- SbPS4 (No. 82): AM05 ΔEf -0.1 eV/atom
- CsLuS2 (No. 166): DFT-PBEsol (remark: without LO-TO splitting) maximum zone-center phonon frequency (no LO-TO splitting) 279 cm⁻¹
- Ca3Ga3Sn2GeH3 (No. 146): PET-OMAD-S (machine-learned potential) ΔEf -0.4 eV/atom
- TaNi2 (I4/mmm): DFT-r2SCAN electronic DOS in a window of about ±0.2 eV centered on the Fermi energy 0.392 states/eV per atom, average Fermi velocity 4.523 10⁵ m/s, Drude plasma energy ħω_p averaged over directions 4.301 eV, ħω_p,ab 4.493 eV, intraband plasma energy for polarisation parallel to the c axis 3.886 eV, orientation-averaged ρλ product 13.32 10⁻¹⁶ Ω m²
- W3Nb2 (No. 139): SevenNet-0 (machine-learned potential) V/N 17 Å³ per atom
- GaBAsSb (R3m), +2.4% biaxial strain in the (0001) plane, other dimensions held: DFT-r2SCAN theoretical band gap Eg 0.8 eV
- Ru: PET-OMAD-S (machine-learned potential) bulk elastic modulus 326 GPa; vs lab value: bulk modulus 316 GPa
- rock-salt CaS (Fm-3m), +1.6% biaxial strain in the (111) plane, other dimensions held: PBE0@PBE theoretical lowest direct bandgap 5.134 eV; vs lab value: unstrained CaS (Fm-3m): smallest direct gap 5.3 eV
- Ba4TeSe3 (No. 221): DFT-PBE me* 0.34 m_0
- MgPb3S4 (Pm-3m): DFT-PBE electronic DOS in a window of about ±0.4 eV centered on the Fermi energy 0.028 states/eV per atom
- CdO (Fm-3m), +0.75% biaxial strain in the (111) plane: DFT-PBEsol V/N 13 Å³ per atom; vs lab value: unstrained CdO (Fm-3m): volume 12.95 Å³/atom (diffraction)
- CsCl-type ScRu: DFT-PBEsol (remark: without LO-TO splitting) maximum zone-center phonon frequency (no LO-TO splitting) 220 cm⁻¹
- α-cristobalite GeO2 (No. 92): PET-OMAD-S (machine-learned potential) (remark: without LO-TO splitting) maximum zone-center phonon frequency (no LO-TO splitting) 903 cm⁻¹; vs lab value: GeO2 (rutile-type, P42/mnm): highest zone-centre phonon 873 cm⁻¹ (300 K, micro-Raman spectroscopy)
- Al4AsP3 (No. 215): B3LYP (remark: doubtful: it includes the strain energy of another functional's geometry) energy of mixing ΔE_mix (reference states: AlP and AlAs, both in space group F-43m) 7.405 meV/atom
- Li2O (Fm-3m), -2% biaxial strain in the (001) plane: DFT-PBE V/N 8 Å³ per atom; vs lab value: unstrained Li2O (Fm-3m): volume 8.18 Å³/atom (diffraction)
- D022 VAl3 (No. 139), -2.4% uniaxial deformation along [110], cell otherwise fixed: DFT-PBEsol avg. NN distance rNN 2.580 Å, shortest V–X distance (X in the first shell) 2.580 Å, d_max from V to its first coordination shell 2.768 Å
- zinc-blende AlP: DFT-PBEsol (remark: without LO-TO splitting) maximum zone-center phonon frequency (no LO-TO splitting) 434 cm⁻¹; vs lab value: zone-centre TO phonon 54.5 meV (zincblende)
- WNbCSi (No. 25): PET-OMat-S (machine-learned potential) (remark: without LO-TO splitting) maximum zone-center phonon frequency (no LO-TO splitting) 573 cm⁻¹
- AuIn2 (No. 225), [110] axis strained uniaxially by +2%: DFT-r2SCAN EPC constant λ 0.419, electron mean free path (EMFP) at 300 K 14.78 nm
- LiC (No. 71), +0.8% isotropic strain within the (001) plane: DFT (LDA) strain energy 0.253 meV/atom, mean biaxial stress (tension positive) 1.089 GPa
- LaAl2Ge2 (No. 164), [0001] axis strained uniaxially by -1%: DFT-PBEsol mean transverse strain ε_trans 0.357 %
- B2AsSb (R3m), +3% uniaxial strain along [0001]: DFT-PBEsol mh* (harmonic average over directions) 0.229 m_0, G_Hill 97.76 GPa, E_Hill 224.9 GPa, single-crystal elastic constant C11 256.3 GPa, single-crystal elastic constant C12 47.15 GPa
- Ruddlesden-Popper Ba2SnO4 (I4/mmm), -0.8% uniaxial strain along [001]: PET-OMat-S (machine-learned potential) V/N 17 Å³ per atom; vs lab value: unstrained Ba2SnO4 (I4/mmm): volume 16.17 Å³/atom (diffraction)
- ZrTaCN (No. 123): DFT-PBE electronic DOS in a window of about ±0.2 eV centered on the Fermi energy 0.327 states/eV per atom, average Fermi velocity 8.705 10⁵ m/s
- wurtzite InN (P63mc), +2.4% biaxial strain in the (0001) plane: GFN1-xTB (tight binding) V/N 18 Å³ per atom; vs lab value: unstrained InN (P63mc): volume 15.39 Å³/atom (diffraction)
- W2Ta (No. 139): DFT-PBEsol theoretical band gap Eg 0.0 eV
- GeSi3 (Fmm2), -1% uniaxial strain along [100]: DFT-PBEsol G_Hill 42.46 GPa, E_Hill 108.7 GPa, strain energy 1.070 meV/atom, σ (uniaxial, tension positive) -1.625 GPa, ν (Hill average) 0.280, longitudinal sound velocity vl (polycrystalline) 6.796 km/s
- D022 TiAl3, (001) plane strained biaxially by +1.5%, remaining dimensions unchanged: SevenNet-l3i5 (machine-learned potential) softest optical mode frequency at q = 0 (negative if unstable) 166.4 cm⁻¹
- LaCd2Ge2 (P-3m1): DFT-r2SCAN softest optical mode frequency at q = 0 (negative if unstable) 60.82 cm⁻¹
- CaMg2As2 (No. 164), under an applied pressure of 3 GPa: DFT-PBEsol V/N 22 Å³ per atom; vs lab value: CaMg2As2 (P-3m1) at ambient pressure: volume 23.26 Å³/atom (diffraction)
- K3OI (Pm-3m): PBEsol+D3(BJ) ΔEf -1.5 eV/atom
- AgAl (No. 141): DFT-PBEsol (remark: without LO-TO splitting) maximum zone-center phonon frequency (no LO-TO splitting) 268 cm⁻¹